{"formula": "rhombohedral ordered Mg0.4Zn0.6S0.2Te0.8", "sg": "R3m", "case": "+0.5% biaxial strain in the (11-20) plane", "xc": "MACE-MPA-0+D3(BJ) (machine-learned potential)", "volume [Å³ per atom]": 28.4}
{"formula": "WC-type zirconium monotelluride", "xc": "DFT (r2SCAN)", "volume [Å³ per atom]": 24.3, "measured": "volume 23.63 Å³/atom (diffraction)"}
{"formula": "tetragonal GaTiCa", "sg": "P4/nmm", "xc": "DFT (r2SCAN)", "volume [Å³ per atom]": 23.1}
{"formula": "Zn3Cd2In2S8", "sg": "F222", "case": "-1.2% biaxial strain in the (001) plane", "xc": "PET-OMat-S+D3(BJ) (machine-learned potential)", "volume [Å³ per atom]": 22.6}
{"formula": "CrB-type scandium monosilicide", "case": "-1% uniaxial strain along [010]", "xc": "GAM", "volume [Å³ per atom]": 16.6}
{"formula": "tetragonal PtTa", "sg": "P4/nmm", "case": "-1.5% biaxial strain in the (100) plane", "xc": "PET-OMat-S (machine-learned potential)", "volume [Å³ per atom]": 16.8}
{"formula": "trigonal RuNb2TaN4", "sg": "P3m1", "xc": "PET-MAD-S 1.6 (machine-learned potential)", "volume [Å³ per atom]": 10.8}
{"formula": "Cd3ZnSeTe3", "sg": "R3m", "xc": "Stillinger-Weber (force field)", "volume [Å³ per atom]": 30.9}
{"formula": "monoclinic Nb2AlLuO8", "sg": "Cm", "xc": "hybrid DFT (HSE06)", "volume [Å³ per atom]": 13.3}
{"formula": "Ta2NiIrPt2Zn2", "sg": "C222", "xc": "DFT (r2SCAN)", "volume [Å³ per atom]": 14.6}
{"formula": "Pd2AgSn2", "sg": "P-3m1", "xc": "DFT (r2SCAN)", "volume [Å³ per atom]": 19.7}
{"formula": "orthorhombic ZnRbKSe2", "sg": "Ima2", "xc": "r2SCAN+D3(BJ)", "volume [Å³ per atom]": 30.1}